Crystal & Symmetry & Theory & Remark & Energy of formation [eV per atom] & expt. \\
\hline
Ga3NiSi2Y3 & P-62m, #189 & PET-OMat-S (machine-learned potential) & - & -0.72 & - \\
Cu2SiTe4 & I-42m & hybrid DFT (HSE06) & - & -0.06 & - \\
Zr2Ti2MoC4 & Cm & MACE-MPA-0 (machine-learned potential) & - & -0.67 & - \\
beta-Ba2O4Ti & - & DFT (r2SCAN) & - & -3.29 & formation enthalpy -2243 kJ/mol \\
AlInTe3 & P2_1/c, #14 & PBEsol+D3(BJ) & doubtful: it includes the strain energy of another functional's geometry & -0.21 & - \\
WMo2Se3Te3 & Cm & r2SCAN+rVV10 & doubtful: it includes the strain energy of another functional's geometry & -0.44 & - \\
AlGa7Ge4O20 & P2 & OFR2 & doubtful: it includes the strain energy of another functional's geometry & -1.93 & - \\
Hf2TaNbGe2 & Immm & SevenNet-l3i5 (machine-learned potential) & - & -0.59 & - \\
CoGeNi2PtSi & Imm2, #44 & DFT (PBEsol) & - & -0.43 & - \\
AlCu3 & P6_3/mmc, #194 & DFT (r2SCAN) & - & -0.20 & AlCu3 (phase not stated): formation enthalpy -16.8 kcal/mol, or -0.182 eV/atom (298 K) \\
F2O2Rb & C2/m, #12 & DFT (r2SCAN) & doubtful: it includes the strain energy of another functional's geometry & -1.04 & - \\
ordered Mo1.5W0.5Ru5Cu & Imm2, #44 & PET-OMAD-S (machine-learned potential) & - & 0.01 & - \\
half-Heusler GePdZr & F-43m, #216 & LAK & doubtful: it includes the strain energy of another functional's geometry & -0.71 & - \\
Ta3ReSe8 & Imm2 & DFT (r2SCAN) & doubtful: it includes the strain energy of another functional's geometry & -0.82 & - \\
Ag2BiKNa3Sb & Pm, #6 & DFT (PBEsol) & - & -0.29 & - \\
Mo4NiTa5 & P4/mmm, #123 & SevenNet-0 (machine-learned potential) & - & -0.27 & - \\